Simulation summary

At the MS0 level, LaAuO (space group P4/nmm) shows a volume per atom of 20 Å³/atom.
According to DFT (PBEsol), 2H-Ge (-1.5% strain applied along the [1-100] axis) has a volume per atom of 23 Å³/atom. In experiments on unstrained Ge (Fd-3m), the volume is 22.63 Å³/atom (diffraction).